Computed values

Task: estimate the r2SCANh result for Ag7 Cd4 Cu1 S16 Si4 (No. 1) (nonmagnetic calculation).
Answer: formation energy per atom -0.62 eV/atom

As measured, Ge1 O4 Th1 (I41/amd) has a density of 7.16 g/cm³ (zircon (β), X-ray density).
Task: estimate the r2SCAN meta-GGA result for Ge1 O4 Th1 (No. 141).
Answer: mass per unit volume 7.07 g cm⁻³, formation energy with respect to competing phases -4 meV atom⁻¹ and energy of cohesion 6.51 eV/atom

Q: What does r2SCAN meta-GGA give for a (321)-oriented surface of Ca1 Ga2 Pt4 (No. 139)?
A: The surface energy per unit area is 1.01 J/m2.

Q: What does DFT (PBEsol) give for a (001)-oriented surface of Ga1 La1 Pd2 (No. 62)?
A: The E_vac − EF is 3.34 eV.

Task: estimate the r2SCAN meta-GGA result for Al12 Fe7 (No. 2).
Answer: mass per unit volume 4.61 g cm⁻³, formation energy with respect to competing phases 23 meV atom⁻¹, energy of cohesion 4.22 eV/atom and DOS(EF) 0.38 per eV per atom

Q: What does HSE06 hybrid DFT give for Mg1 S2 Zn1 (No. 122)?
A: The computed Eg is 3.98 eV.

Task: estimate the r2SCAN meta-GGA result for Si1 Ta2 V3 (No. 194).
Answer: shear modulus 76 GPa and E-modulus 203 GPa

Task: estimate the r2SCAN meta-GGA result for the (001) surface of Bi31NiO32Se16 (P4mm) (another cut) (remark: may be polar).
Answer: surface energy per unit area 0.96 J/m2

Task: estimate the r2SCAN+rVV10 result for 2H delafossite AgAlO2.
Answer: electron band mass 0.54 m₀

Q: What does G0W0 from r2SCAN (with r2SCAN's spin-orbit coupling added) give for Ge1 O4 Ti1 (No. 65)?
A: The computed min. direct gap (G0W0, incl. SOC) is 3.19 eV and the lowest direct bandgap relative to the fundamental bandgap (one-shot GW with spin-orbit interaction) is 0.00 eV.

Task: estimate the r2SCAN meta-GGA result for the (10-11) surface of AgScSe2 (R3m).
Answer: surface energy per unit area 0.46 J/m2

Q: What does r2SCAN meta-GGA give for Mg1 O8 Sb4 (No. 1)?
A: The r2SCAN-calculated ε_inf is 4.18.

Task: estimate the r2SCAN+rVV10 result for Cr1 Mn3 Se6 (No. 148).
Answer: magnetic moment 1.50 μB per atom

Task: estimate the HSE06 hybrid DFT result for NiCo8Rh15S32 (C2/m).
Answer: volume 17.3 Å³/atom

Task: estimate the constrained RPA (on r2SCAN's bands without spin) result for Cs2 O13 V5 (No. 107) (bands: r2scan).
Answer: cRPA Hubbard U for the frontier d bands 1.9 eV, U/W (cRPA, frontier d bands) 3.28 and ratio (cost of electron transfer between two ions)/(orbital broadening by hopping) 3.38

When Nb1 S1 (P-6m2) is measured, the volume is 15.55 Å³/atom (diffraction).
Q: What does r2SCAN+rVV10 give for Nb1 S1 (No. 187)?
A: The volume is 15.5 Å³/atom.